Computed values

1. PtPdGeSi (space group P4mm): DFT (PBEsol) theoretical bandgap energy 0.0 eV
2. InGa2AlAs4 (space group R3m), -3% uniaxial strain along [0001], other dimensions held: PBE+D4 theoretical bandgap energy 0.4 eV
3. Al3PAs2 (space group P3m1), -0.5% biaxial strain in the (0001) plane: GW (G0W0 from PBE) theoretical bandgap energy 2.0 eV
4. InP, (001) plane strained biaxially by +2%: HSE06@PBE theoretical bandgap energy 0.8 eV [experiment: unstrained InP (cubic (-43m), F-43m): band gap = 1.35 eV]
5. HfTaSe4, nanosheet, +2% in-plane uniaxial strain perpendicular to the shortest lattice vector: DFT (r2SCAN) theoretical bandgap energy 0.0 eV
6. hexagonal Ta2N (space group P-31m): DFT (PBEsol) theoretical bandgap energy 0.0 eV [experiment: Ta2N (phase not stated): band gap = 0 eV (metallic, no gap)]
7. In2AlP2Sb (space group I-4m2), (001) plane strained biaxially by +0.75%: revPBE theoretical bandgap energy 0.3 eV
8. CuP2SbSe6 (space group P-31c), (11-20) plane strained biaxially by +1.6%: PBE0 (remark: doubtful: the step to a band edge, which was taken from another method's bands, may not hold here) theoretical bandgap energy 2.1 eV
9. C (space group Fd-3m): GW (G0W0 from LDA) theoretical bandgap energy 5.7 eV [experiment: band gap = 5.45 eV (diamond, 298 K)]
10. In3GaP4 (space group P-4m2): HSE06@PBE theoretical bandgap energy 1.3 eV [experiment: In0.75Ga0.25P (P63mc): band gap = 1.6 eV (nanostructure, 10 K, photoluminescence assigned to band-to-band emission)]
11. Si4GeSn3 (space group P2), applied [001]–[010] shear of +1.5%: DFT (PBEsol) theoretical bandgap energy 0.0 eV
12. GeSSe, nanosheet, +2.4% in-plane uniaxial strain perpendicular to the shortest lattice vector: hybrid DFT (HSE06) (remark: doubtful: the result may owe much to the strain of another method's geometry) theoretical bandgap energy 0.4 eV
13. HfZrTi2O8 (space group Cm): HSEsol theoretical bandgap energy 5.0 eV
14. GaInO3 (space group R32): DFT (PBEsol) theoretical bandgap energy 1.6 eV [experiment: GaInO3 (β-Ga2O3 type, C2/m): band gap = 3.3 eV (approximate)]
15. HfTiO4 (space group P4/nbm), -2.4% biaxial strain in the (001) plane: DFT (PBE) theoretical bandgap energy 3.0 eV [experiment: HfTiO4 (orthorhombic, Pbcn): optical gap = 3.42 eV (film, as deposited, indirect allowed transition, XPS Hf:Ti 0.48:0.52, optical absorption)]
16. HfTi3N4 (space group R-3m), uniaxially strained by +1% along [0001]: SCAN theoretical bandgap energy 0.0 eV
17. GeSb2Te4, nanosheet: DFT (r2SCAN) theoretical bandgap energy 0.8 eV
18. TiIrPd2Si4 (space group Pm), ε_biax = +2% in the (001) plane, all other strains zero: DFT-LDA theoretical bandgap energy 0.0 eV
19. TiO2-II: mBJ theoretical bandgap energy 3.4 eV [experiment: TiO2 (Pbcn): optical gap = 3.18 eV (nanostructure, roughly, taken as an indirect gap, at an unstated temperature, by EELS and diffuse reflectance, on a nanocrystalline powder)]
20. Ba3Ru2S7 (space group C2/m), at 1 GPa: DFT (r2SCAN) theoretical bandgap energy 0.0 eV
21. Fe6TeSe5 (space group R3), under 8 GPa pressure: DFT-LDA (remark: doubtful: so small a gap may close between the k-points) theoretical bandgap energy 0.0 eV
22. Nb8As3P5 (space group Cm), +2% biaxial strain in the (001) plane: DFT (r2SCAN) theoretical bandgap energy 0.0 eV
23. HgCdZnTe3 (space group P3m1): DFT (PBEsol) theoretical bandgap energy 0.0 eV
24. Sn2Ge5Si5 (space group P1): PW91 theoretical bandgap energy 0.0 eV